First-principles data

compound  symmetry  case  functional  remark  result  measured
Al2 Se1 Te1  C2, #5  -  rMS-RPBEl  -  formation enthalpy -0.24 eV per atom  -
niobia (Nb₂O₅)  Ama2, #40  -  PBEsol  -  average volume per atom 22.7 Å³ per atom  Nb2O5 (C2/c): volume 11.91 Å³/atom (diffraction)
cesium potassium actinium telluride (CsK₂Ac₃Te₆)  C2/m, #12  -  r2SCAN  -  average bond length from Cs to its 6 closest atoms 3.746 Å; average bond length from K to its 6 closest atoms 3.691 Å  -
CaRhSi5  P4/mmm  -  HSE06  -  N(E) within ~0.2 eV of EF 0.230 states/eV per atom  -
yttrium palladium silicide (YPd₆Si)  P4/mmm, #123  -  r2SCAN  -  computed band-gap energy 0.00 eV  -
Ba4Mg2BiAsSb2  Pm  -  PET-MAD-S 1.6 (machine-learned potential)  without LO-TO splitting  highest-frequency Γ mode without LO–TO splitting 262 cm⁻¹  -
magnesium cadmium zinc selenide (Mg₂CdZn₃Se₆)  P3m1, #156  -  r2SCAN  -  formation enthalpy -1.02 eV per atom  -
rubidium aluminum silicide (RbAlSi)  P6₃/mmc, #194  on the lattice of KAlSi  HSE06  -  computed direct band gap 0.975 eV  -
LiIBr2  P63/mmc  -2% uniaxial strain along [1-100]  PBEsol  -  average volume per atom 30.0 Å³ per atom  -
fergusonite lanthanum orthoniobate  -  +2% biaxial strain in the (010) plane, other dimensions held  PBEsol  without LO-TO splitting  highest-frequency Γ mode without LO–TO splitting 772 cm⁻¹  LaNbO4 (C2/c): highest zone-centre phonon 803 cm⁻¹ (at room temperature, by Raman spectroscopy, on a polycrystal)
cadmium aluminum bismuth selenide (CdAlBiSe)  R3m, #160  -  r2SCAN  without LO-TO splitting  highest-frequency Γ mode without LO–TO splitting 337 cm⁻¹  -
C1 N1 Si2 Zr4  P3̄m1, #164  -  r2SCAN  -  average volume per atom 15.8 Å³ per atom  -